Calculated properties

Calculations on 2H-SiC (P6_3mc) (started as wurtzite) with r2SCAN yield a transverse speed of sound in a polycrystal of 7.925 km/s and an elastic Debye temperature of 1191 K. As measured, SiC (3C, F-43m) has a Debye temperature of 1200 K (quoted as acoustic-phonon Debye temperature, approximate). As measured, SiC (phase not stated) has a transverse speed of sound of 7.49 km/s.
Calculations on orthorhombic CaZn3O4 (Pmm2) with MACE-MPA-0+D3(BJ) (machine-learned potential) yield a transverse speed of sound in a polycrystal of 2.357 km/s and an elastic Debye temperature of 335.1 K.
Calculations on Ga2AlSb3 (I-4m2) with AM05 yield a transverse speed of sound in a polycrystal of 2.466 km/s and an elastic Debye temperature of 265.1 K.
Calculations on orthorhombic NaK3H4 (Pmmm) with LDA yield a transverse speed of sound in a polycrystal of 2.893 km/s and an elastic Debye temperature of 358.2 K.
Calculations on zinc blende GaN (F-43m) with PET-OMat-S (machine-learned potential) yield a transverse speed of sound in a polycrystal of 4.233 km/s and an elastic Debye temperature of 614.3 K. Experiment gives GaN (P63mc) a transverse speed of sound of 4.44 km/s (from the single-crystal elastic constants) and a Debye temperature of 600 K (298 K).
Calculations on tetragonal HfZrN2 (P4/mmm) (P4/mmm order with 22% unlike pairs) with PET-OMat-S (machine-learned potential) yield a transverse speed of sound in a polycrystal of 3.557 km/s and an elastic Debye temperature of 516.5 K.
With GFN1-xTB (tight binding), we obtain for R8 Si a transverse speed of sound in a polycrystal of 4.325 km/s and an elastic Debye temperature of 527.5 K. When Si (Fd-3m) is measured, the transverse speed of sound is 5.84 km/s. When Si (diamond, Fd-3m) is measured, the Debye temperature is 658 K.
Calculations on orthorhombic MgCd2ZnSe4 (Imm2) with PET-OMat-S (machine-learned potential) yield a transverse speed of sound in a polycrystal of 1.947 km/s and an elastic Debye temperature of 215.2 K.
With PBEsol, we obtain for orthorhombic HfSn2SiO8 (Cmmm) a transverse speed of sound in a polycrystal of 3.934 km/s and an elastic Debye temperature of 585.8 K.
With LAK, we obtain for orthorhombic Al4PAs3 (Pmm2) a transverse speed of sound in a polycrystal of 3.889 km/s and an elastic Debye temperature of 452.5 K.
With PBE+D4, we obtain for orthorhombic Al3P2As (Imm2) a transverse speed of sound in a polycrystal of 4.022 km/s and an elastic Debye temperature of 481.9 K.
Calculations on IrAl3 (Pmm2) with PBEsol yield a transverse speed of sound in a polycrystal of 2.479 km/s and an elastic Debye temperature of 341.9 K.